Calculated properties

ordered In$_{0.5}$Ga$_{0.5}$N in P3m1, #156, $\mathrm{Vac_{Ga}}$ (q = 0) (site 3 of 3), pure-element reservoirs, 36-atom supercell by WC (remark: doubtful: it includes the strain energy of another functional's geometry) => ΔE$_f$ 6.92 eV
Fe$_3$Pd (010) surface in Cmmm, #65, d$_{slab}$ = 8.4 Å by DFT-PBE => WF 4.66 eV
MgAg in R-3m by DFT (LDA) => cell volume per atom 17.1 Å^3/atom [expt.: MgAg (Pm-3m): volume 17.64 Å³/atom (diffraction)]
C54 TiSi2 in Fddd, (010) surface, 6.1 Å film by PET-MAD-S 1.6 (machine-learned potential) => surface energy γ 1.99 J/m2
ordered Ga$_{0.5}$Al$_{0.5}$P in P3m1, #156, $\mathrm{Cd_{Ga}}$, 1-in-9 replacement by DFT-PBE (remark: doubtful) => total spin magnetic moment of the cell 0.375 μB, maximum spin magnetic moment on a single atom 0.031 μB
Sr$_2$ZrRuO$_6$ in I4/m, #87, $\mathrm{F_{O}}$ (4-fold site), 16.7% F substitution by MS2 => electronic density of states near the Fermi level (within about 0.4 eV) 0.236 states/eV per atom, spin polarization ratio near the Fermi energy -42.43 %, total spin magnetic moment of the cell 1.023 μB, maximum spin magnetic moment on a single atom 0.802 μB
TiRuIrAl in P4mm, neutral Ru-on-Ir antisite, 32-atom cell by DFT-PBEsol => average outward movement of the atoms coordinating the defect site -0.008 Å, largest displacement magnitude among host-lattice atoms 0.019 Å
β-Ga$_2$O$_3$ by PBE+D3 => theoretical VBM–CBM gap 2.25 eV [expt.: band gap 4.8 eV (β, 298 K)]
Si-I by HSE06@PBE => theoretical VBM–CBM gap 1.15 eV [expt.: band gap 1.1 eV (diamond structure, 0 K)]
ordered InSe$_{0.5}$S$_{0.5}$ in P3m1, #156, sheet, 1-layer by PET-OMAD-S+D3(BJ) (machine-learned potential) => energy of cleavage 0.48 J/m2
BiSi$_2$NbO$_8$ (100) surface in I-4m2, #119, d$_{slab}$ = 3.4 Å by DFT (r2SCAN) => E$_{vac}$ − E$_{CBM}$ 5.27 eV
IrNi$_2$Pt$_2$Al$_5$ in Cm, #8 by DFT-PBEsol => E$_f$ -0.77 eV per atom
Y3ScHfZrO10 in Cm by DFT (r2SCAN) => E$_f$ -3.87 eV per atom
Tl$_2$CrMnCl$_6$ in P4/mmm, #123, $\mathrm{O_{Cl}}$ (next to 2 Cr), 16.7% O substitution by DFT-PBE (remark: doubtful) => spin polarization ratio near the Fermi energy 84.71 %
NbWS$_4$ in P-6m2, #187, $\mathrm{O_{i}}$ (q = 0), 24-site supercell by GFN1-xTB (tight binding) => electronic density of states near the Fermi level (within about 0.4 eV) 0.454 states/eV per atom
Ga2AlNAs2 in Imm2 by PET-OMat-S (machine-learned potential) => E$_f$ -0.30 eV per atom
VF$_4$, $\mathrm{Sb_{V}}$ in a sheet, 1-in-4 replacement by DFT (r2SCAN) => ionization potential 6.68 eV
orthorhombic InS (001) surface, d$_{slab}$ = 7.9 Å by DFT-PBEsol => average nearest-neighbor distance 2.530 Å, film thickness (nucleus to nucleus) 8.808 Å, min. internuclear distance 2.527 Å
Sc$_2$Ge$_2$S$_5$ in P-3m1, #164, sheet, number of layers: 2 by rev-vdW-DF2 => ionization potential 6.19 eV
low cristobalite (SiO$_2$), $\mathrm{O_{i}}$ (q = 0), 24-site supercell by HSE06@PBE => theoretical largest gap near E$_F$ 6.859 eV, theoretical ε(lowest unoccupied) − ε(highest occupied) 6.859 eV [expt.: undoped SiO2 (α-quartz, P3121): band gap 8.9 eV]
Cd2SSe in R3m by DFT-PBE => unit cell dimension a 4.288 Å, lattice constant c 21.04 Å
TiNb2N3 in P21/m, V substituting for Ti, 1 in 4 by DFT-PBEsol => electronic density of states near the Fermi level (within about 0.4 eV) 0.354 states/eV per atom
ScTiN$_2$ in P4/mmm, #123 by SevenNet-0 (machine-learned potential) => ΔE$_{mix}$ vs. Fm-3m TiN and Fm-3m ScN 24.86 meV atom⁻¹
Sn3Si4 in R3m by GFN1-xTB (tight binding) => Voigt–Reuss–Hill shear modulus 15.96 GPa, Hill Young's modulus E$_H$ 43.66 GPa, stiffness matrix element C11 69.23 GPa, stiffness matrix element C12 49.05 GPa, stiffness matrix element C13 37.43 GPa, stiffness matrix element C33 113.9 GPa
MgCd$_2$Hg$_3$S$_6$ in Cm, #8, $\mathrm{Vac_{Hg}}$ (q = 0) (site 1 of 2), 36-site supercell by DFT (r2SCAN) (remark: doubtful: the moment doesn't fit the electron count, so bands are partly filled on this k-mesh) => total spin magnetic moment of the cell 1.246 μB, maximum spin magnetic moment on a single atom 0.134 μB
MgSiO$_3$ (001) surface in C2/m, #12, d$_{slab}$ = 11.1 Å by DFT (r2SCAN) => E$_{vac}$ − E$_{CBM}$ 2.93 eV
NbWReS$_6$, $\mathrm{Vac_{S}}$ (q = 0) (next to 2 Nb and 1 W) in a sheet, pure-element reservoirs, 27-atom supercell by DFT (LDA) (remark: doubtful: it includes the strain energy of another functional's geometry) => ΔE$_f$ 3.41 eV
PtNiTe$_2$ (11-20) surface in R3m, #160, d$_{slab}$ = 3.9 Å by DFT-PBEsol => E$_{vac}$ − E$_{CBM}$ 4.81 eV
HfPt$_2$S$_6$, sheet by DFT (LDA) => ionization potential 6.27 eV
bct C in I4/mmm, #139 by DFT (LDA) => CBM effective mass 0.39 m_e [expt.: C (diamond, Fd-3m): electron mass 0.386 m_e (single crystal, conductivity, time-resolved cyclotron resonance)]
In$_2$CTe in R3m, #160 by PET-OMat-S (machine-learned potential) => stiffness matrix element C44 5.73 GPa, Poisson's ratio from the Hill-averaged bulk and shear moduli 0.331
alpha-quartz GeO$_2$ (0001) surface, d$_{slab}$ = 9.5 Å by DFT-PBEsol => E$_{vac}$ − E$_{CBM}$ 4.75 eV